Computed values

YInSc$_2$Al$_2$N$_6$ (C2, No. 5), +0.8% [010] uniaxial strain by PBE -> lattice parameter a 5.524 Å, lattice constant b 9.600 Å, c lattice constant 5.521 Å, mass density 5.235 g cm⁻³, mean nearest-neighbour (NN) spacing 2.145 Å, shortest In–neighbor distance in the first coordination shell 2.250 Å
Ta$_2$Co (I4/mcm, No. 140) by PBEsol -> mass density 15.48 g cm⁻³, mean nearest-neighbour (NN) spacing 2.543 Å, lattice parameter a 6.059 Å, c lattice constant 4.920 Å, mean distance between the cobalt site and the 10 closest atoms 2.560 Å; vs experiment: a = 6.116, c = 4.969 Å (diffraction)